Calculated properties

compound & system & functional & remark & top zone-centre optical mode [cm⁻¹] & measured \\
\hline
wurtzite InN & -0.75% biaxial strain in the (0001) plane & GFN1-xTB (tight binding) & without LO-TO splitting & 436 & InN (F-43m): highest zone-centre phonon 457 cm⁻¹ (film, Raman scattering) \\